Computed values

formula, space group, case, experimental value, theory, remark, result
GaAlIn₂Se₄, "C2, monoclinic", at the lattice parameters of In₂AlGaS₄, -, DFT-r2SCAN, doubtful: this method may have relaxed the cell to another structure than the given one, theoretical direct band gap 1.717 eV
TaNiGa, F-43m, -1% biaxial strain in the (001) plane, -, MS-PBEl, -, theoretical direct band gap 0.193 eV
Ga₃InP₃Sb, "P3m1, trigonal", at 3 GPa, -, DFT-r2SCAN, -, theoretical band gap 0.00 eV
1T-platinum disulphide, -, at 1.5 GPa, "PtS2 (Cd(OH)2 type, P-3m1) at ambient pressure: a = 3.543, c = 5.039 Å (293 K, X-ray powder diffraction); PtS2 (P-3m1) at ambient pressure: density = 7.66 g/cm³ (298 K)", r2SCAN+D3(BJ), -, lattice parameter along the a axis 3.553 Å; c-axis lattice parameter 4.838 Å; mass density 8.137 g/cm^3; mean NN distance 2.383 Å; shortest center-to-vertex distance in the S coordination polyhedron 2.383 Å; maximum first-shell bond length around sulfur 2.383 Å
AgPdSr, "P6̄m2, hexagonal", -, -, DFT-HSE06, -, theoretical band gap 0.00 eV
GaNiTi, "I4mm, tetragonal", -, -, MACE-MPA-0 (machine-learned potential), -, minimum optical phonon frequency ω_min at the Γ point (imaginary modes negative) 153.0 cm⁻¹
titanium tin carbide, "R3m, rhombohedral", -, -, vdW-DF2, -, average volume per atom 16.1 Å³ per atom
Ga₄InAs₂Sb₃, "Imm2, orthorhombic", (001)-plane biaxial strain: +1%, -, DFT (LDA), -, average volume per atom 26.9 Å³ per atom
InAl3Ga2N6, Cm, +1.5% biaxial strain in the (001) plane, -, DFT-r2SCAN, -, theoretical band gap 2.71 eV
BiGaSe₄, "Cmmm, orthorhombic", -, -, DFT-HSE06, doubtful: it relaxed to a cell whose proportions differ from the given one's by over 8%, electronic DOS in a window of about ±0.2 eV centered on the Fermi energy 0.538 states/eV per atom
In₂ScN₃, "Immm, orthorhombic", -, -, DFT-HSE06, -, effective mass of electrons 0.16 m0
CuNiZrSi₂, "I4̄m2, tetragonal", uniaxial strain ∥ [100]: +2.4%, -, DFT-HSE06, -, theoretical band gap 0.00 eV
Zn₂CdMgS₄, "P4̄2m, tetragonal", -, -, DFT-HSE06, -, theoretical band gap 3.20 eV
Cd₃MgS₂Se₂, "R3m, rhombohedral", -, -, DFT-r2SCAN, without LO-TO splitting, highest-frequency Γ mode without LO–TO splitting 361 cm⁻¹
K2GeBr4, C2/m, "+1% biaxial strain in the (001) plane, other dimensions held", -, DFT-HSE06, -, theoretical band gap 3.10 eV
Sb₄Te₄SeS, "P2/m, monoclinic", -, -, rVV10, without LO-TO splitting, highest-frequency Γ mode without LO–TO splitting 171 cm⁻¹
BiLaNa₂S₄, "P2/m, monoclinic", uniaxial strain ∥ [100]: +1%, -, DFT-r2SCAN, without LO-TO splitting, highest-frequency Γ mode without LO–TO splitting 263 cm⁻¹
4H-SiC, P63mc, "+3% biaxial strain in the (10-10) plane, other dimensions held", "unstrained SiC (4H polytype, P63mc): band gap = 3.26 eV", r2SCAN+D3(BJ), -, theoretical band gap 2.30 eV
AgLi₅, "P6̄2m, hexagonal", -, -, DFT-r2SCAN, -, E_form -0.08 eV/atom
K2InScS4, P-3m1, -, -, DFT-r2SCAN, -, effective mass of electrons 0.98 m0
CdHg4Zn3S8, R3m, -, -, Stillinger-Weber (force field), -, elastic stiffness coefficient c44 25.15 GPa; Poisson's ratio (Voigt–Reuss–Hill average) 0.336; polycrystalline longitudinal sound velocity 4.419 km/s; transverse elastic wave velocity in the polycrystal 2.194 km/s; elastic Debye temperature θD 258.0 K
CrMgBr₆, "R3̄, rhombohedral", -, -, DFT-HSE06, -, E_form -0.99 eV/atom
CdP2O6, P-31m, -, "CdP2O6 (C2/c): volume = 13.41 Å³/atom (296 K, diffraction)", DFT-r2SCAN, -, average volume per atom 9.7 Å³ per atom
AlScN₂, "R3m, rhombohedral", at 6 GPa, -, DFT-PBEsol, without LO-TO splitting, highest-frequency Γ mode without LO–TO splitting 718 cm⁻¹